According to AM05, cubic strontium fluoride (Fm-3m) has a volume per atom of 16.2 Å^3/atom. In the lab, it shows a volume of 16.26 Å³/atom (diffraction).

At the r²SCANh level, rutile-type chromium dioxide shows a volume per atom of 9.3 Å^3/atom. In the lab, it shows a volume of 9.50 Å³/atom (diffraction).

According to PBE0, EuKGeS4 (P2_1) has a volume per atom of 26.6 Å^3/atom. In the lab, it shows a volume of 25.33 Å³/atom (167 K, diffraction).

According to revTPSS, Ni12LaB6 (Cmc2_1) has a volume per atom of 10.0 Å^3/atom. In experiments on it, the volume is 10.37 Å³/atom (diffraction).

At the r²SCAN+D4 level, mullite-type Mn2BiO5 shows a volume per atom of 11.4 Å^3/atom. In experiments on Mn2BiO5 (Pbam), the volume is 11.59 Å³/atom (diffraction).

According to r²SCAN+rVV10, orthorhombic perovskite strontium hafnate (Pnma) has a volume per atom of 13.5 Å^3/atom.

According to r²SCAN+D4, Nb5Ge3 (I4/mcm) has a volume per atom of 16.6 Å^3/atom.

According to HSE06 hybrid DFT, cubic rubidium hexabromostannate has a volume per atom of 36.2 Å^3/atom.

At the PBE0 level, SnZrS3 (Pnma) shows a volume per atom of 25.3 Å^3/atom. Experiment gives it a volume of 23.63 Å³/atom (295 K, diffraction).

At the PET-OMATPES (a learned potential that was trained on r²SCAN), at its own relaxed structure and not DFT's level, CuAl2-type NiZr2 shows a volume per atom of 18.3 Å^3/atom. In the lab, it shows a volume of 18.47 Å³/atom (diffraction).

According to vdW-DF-cx, alpha-tantalum hemicarbide (P-3m1) has a volume per atom of 13.7 Å^3/atom. In experiments on Ta2C (P-3m1), the volume is 13.77 Å³/atom (293 K, diffraction).

According to rev-vdW-DF2, langasite-type CTGS has a volume per atom of 12.4 Å^3/atom. As measured, it has a volume of 12.34 Å³/atom (293 K, diffraction).

At the B3LYP level, CoBaF4 (Cmc2_1) shows a volume per atom of 15.7 Å^3/atom. Measurements on CoBaF4 (Cmc21) find a volume of 15.11 Å³/atom (296 K, diffraction).

At the rev-vdW-DF2 level, hexagonal Mn5Si3 (P6_3/mcm) shows a volume per atom of 11.3 Å^3/atom. In experiments on it, the volume is 12.44 Å³/atom (diffraction).

According to PBE0, beryllium (P6_3/mmc) has a volume per atom of 7.9 Å^3/atom. In experiments on it, the volume is 8.11 Å³/atom (diffraction).

According to DFT (PBE), In3Lu5 (P6_3/mcm) has a volume per atom of 27.3 Å^3/atom.

At the PBE0 level, rubidium chlorate (R3m) shows a volume per atom of 19.0 Å^3/atom. In experiments on RbClO3 (R3m), the volume is 17.51 Å³/atom (diffraction).

According to HSEsol, high-temperature germanium disulfide has a volume per atom of 27.5 Å^3/atom. As measured, GeS2 (P21/c) has a volume of 25.78 Å³/atom (diffraction).

At the DFT (PBEsol) level, Sr2CdGe2OS6 (P-421m) shows a volume per atom of 23.6 Å^3/atom.

According to DFT (PBEsol), α-sodium metavanadate (C2/c) has a volume per atom of 14.1 Å^3/atom. In experiments on NaVO3 (Cc), the volume is 13.74 Å³/atom (diffraction).

At the r²SCAN+D4 level, HoAu3 (Pmmn) shows a volume per atom of 19.3 Å^3/atom. In experiments on it, the volume is 19.13 Å³/atom (diffraction).

At the revTPSS level, SrTa2O6 (Pnma) shows a volume per atom of 13.3 Å^3/atom. Measurements on it find a volume of 13.12 Å³/atom (diffraction).

According to RPBE, Pb2NbO2(SeO3)2Cl (P21) (remark: it relaxed far from the starting structure) has a volume per atom of 19.5 Å^3/atom. Experiment gives it a volume of 16.40 Å³/atom (293 K, diffraction).

At the revTPSS level, potassium disilicate (Cc) shows a volume per atom of 15.8 Å^3/atom. As measured, it has a volume of 15.15 Å³/atom (150 K, diffraction).

At the HSE06+D3 level, monoclinic nickel diphosphide (remark: D3 may have made this false) shows a volume per atom of 13.9 Å^3/atom. Experimentally, it has a volume of 14.59 Å³/atom (diffraction).

At the r²SCANh level, Fe3Al (Fm-3m) shows a volume per atom of 12.4 Å^3/atom.

According to PBE+D3, boron suboxide (R-3m) has a volume per atom of 7.2 Å^3/atom. In the lab, it shows a volume of 7.34 Å³/atom (diffraction).

At the r²SCAN+D4 level, Fe2LuO4 (R-3m) shows a volume per atom of 11.9 Å^3/atom. Measurements on it find a volume of 12.34 Å³/atom (diffraction).

At the r2SCAN meta-GGA level, SnCs2P2Se6 (P2_1/c) shows a volume per atom of 34.7 Å^3/atom. In experiments on it, the volume is 32.97 Å³/atom (293 K, diffraction).

At the DFT (PBEsol) level, zirconium triiodide (Pmmn) shows a volume per atom of 37.5 Å^3/atom. When ZrI3 (P63/mcm) is measured, the volume is 37.78 Å³/atom (diffraction).

At the optB86b-vdW level, Pd3Li2B (P4_332) shows a volume per atom of 13.0 Å^3/atom. In experiments on it, the volume is 12.83 Å³/atom (diffraction).

According to rVV10, Ru2TiSi (Fm-3m) has a volume per atom of 13.7 Å^3/atom.